According to DFT-r2SCAN, the (0 1 0) facet of BeZnTe2 [Cm, #8] (6.2 Å thick layer) has an E_vac − E_CBM of 3.81 eV.
At the DFT-HSE06 level, the (0 1 0) facet of Y4N2Te3 [C2/m, #12] (4.0 Å thick layer) shows an E_vac − E_CBM of 3.17 eV.
According to DFT-r2SCAN, an ultrathin sheet of TiP2O6F2 [P-3m1, #164] (thickness of 2 layers) has an E_vac − E_CBM of 5.30 eV.
According to rev-vdW-DF2, an ultrathin sheet of germanium(II) sulfide [P63mc, #186] (thickness of 3 layers) (remark: doubtful) has an E_vac − E_CBM of 5.86 eV. Experimentally, GeS (Pnma) has an electron affinity of 4.11 eV (photoemission ionisation energy minus band gap).
At the DFT-HSE06 level, the (1 1 0) facet of rock salt lithium iodide (8.4 Å thick layer) shows an E_vac − E_CBM of 1.89 eV. Experiment gives LiI (Fm-3m) an electron affinity of 1.4 eV.
According to DFT-HSE06, the (1 0 0) facet of Cd5S2Se3 [C2, #5] (14.2 Å thick layer) has an E_vac − E_CBM of 4.70 eV.
At the r2SCAN+D3(BJ) level, the (100) surface of BaZnO2 [Pna21] (12.6 Å film) shows an E_vac − E_CBM of 0.66 eV.
At the DFT-PBEsol level, the (11-20) facet of In2Al3P5 [R3m, #160] (6.0 Å thick layer) shows an E_vac − E_CBM of 5.00 eV.